Computed values

When CsBa2PI2 (space group P-6m2, No. 187) is calculated with r²SCAN (remark: without LO-TO splitting), the highest zone-center phonon is 223 cm⁻¹.
We ran HSE06 on a two-dimensional (2D) nanosheet of PbSe (both in-plane lattice constants changed by -1%) and found that its ionization energy is 4.50 eV.
We ran PBE+D3(BJ) on NbSnS4 (space group P2/m, No. 10) (under an applied pressure of 4 GPa) and found that its lattice constant a is 5.311 Å, its lattice constant b is 3.441 Å, its lattice constant c is 6.360 Å, its density is 4.855 g/cm³, its mean distance to the nearest neighbour is 2.473 Å and its mean distance from the Nb site to its 6 nearest neighbours is 2.460 Å.
We ran PBEsol on ZrAs2 (space group Pnma, No. 62) and found that its volume is 18.7 Å³ per atom. Experiment gives ZrAs2 (Pnma) a volume of 18.87 Å³/atom (diffraction).
We ran PBE on TiNbSi2 (space group Cmmm, No. 65) ((001)-plane biaxial strain: +1.2%) and found that its calculated band gap is 0.00 eV.
When LiAgPtSn (space group F-43m, No. 216) is calculated with LDA, the elastic constant C44 is 64.82 GPa and the Poisson's ratio (Hill average) is 0.409.
We ran PBEsol on Pt7Ge2Si2 (space group P3m1) and found that its formation energy is -0.44 eV per atom.
We ran rev-vdW-DF2 on PtPdSe3S (space group P21) (-3% uniaxial strain along [010]) and found that its volume is 21.7 Å³ per atom.
We ran PBE+U on Ba3MnTaO7 (space group Aea2, No. 41) and found that its largest spin moment on one atom is 3.940 μB.
When ZrCo6Ge3Si3 (space group P-6m2, No. 187) (under an applied pressure of 1.5 GPa) is calculated with PBEsol, the calculated band gap is 0.00 eV.
We ran PBE on α-PbF2 (space group Pnma, No. 62) ((010)-plane biaxial strain: -1%) and found that its calculated smallest direct gap is 4.462 eV. When unstrained PbF2 (Fm-3m) is measured, the band gap is 5.84 eV (298 K, reflectance).
We ran r2SCANh on CsCl-type RbBr (uniaxial strain ε = +1.5% along [110]) and found that its calculated band gap is 5.57 eV. As measured, unstrained RbBr (Fm-3m) has a band gap of 7.7 eV (single crystal).
When Pb2SSe (space group R-3m, No. 166) ((0001)-plane biaxial strain: -1.5%) is calculated with PET-MAD-S 1.6 (machine-learned potential), the energy relative to the unstrained cell is 2.588 meV/atom and the mean in-plane stress, positive in tension is -0.995 GPa.
We ran PBEsol on HfWTi3C5 (space group R3m, No. 160) (uniaxial strain ε = +2% along [0001]) and found that its calculated band gap is 0.00 eV.
We ran r²SCAN on InLiO (space group P4/mmm, No. 123) and found that its density of states within about 0.2 eV of the Fermi level is 0.126 states/eV per atom.
We ran PET-OMat-S (machine-learned potential) on Ti3SnS8 (space group P-4m2, No. 115) and found that its formation energy is -0.76 eV per atom.